Benchmark for AgInS2 (R-3m)

### Lattice constant a
| source | value | notes |
|---|---|---|
| lab | 3.76 Å | diffraction |
| lab | 3.772 Å | 293 K, synchrotron powder X-ray diffraction |
| PBE | 3.82 Å | calculated |
| r2SCAN | 3.787 Å | calculated |
| HSE06 | 3.78 Å | calculated |
| PBEsol | 3.761 Å | calculated |

### Volume
| source | value | notes |
|---|---|---|
| lab | 19.76 Å³/atom | diffraction |
| MACE-MPA-0 (machine-learned potential) | 20.45 Å³/atom | calculated |
| PET-OMAD-S (machine-learned potential) | 19.15 Å³/atom | calculated |
| r2SCAN | 19.94 Å³/atom | calculated |
| PBE+D3(BJ) | 19.64 Å³/atom | calculated |
| WC | 19.51 Å³/atom | calculated |
| PBE | 20.34 Å³/atom | calculated |
| vdW-DF2 | 22.56 Å³/atom | calculated |
| HSEsol | 19.27 Å³/atom | calculated |
| LDA | 18.53 Å³/atom | calculated |
| r2SCANh | 19.92 Å³/atom | calculated |
| PET-MAD-S 1.6 (machine-learned potential) | 19.95 Å³/atom | calculated |
| HSE06 | 20.06 Å³/atom | calculated |
| PBEsol | 19.16 Å³/atom | calculated |
| PET-OMat-S (machine-learned potential) | 20.32 Å³/atom | calculated |

### Lattice constant c
| source | value | notes |
|---|---|---|
| lab | 19.364 Å | diffraction |
| lab | 19.349 Å | 293 K, synchrotron powder X-ray diffraction |
| PBE | 19.32 Å | calculated |
| r2SCAN | 19.26 Å | calculated |
| PBEsol | 18.77 Å | calculated |
| HSE06 | 19.45 Å | calculated |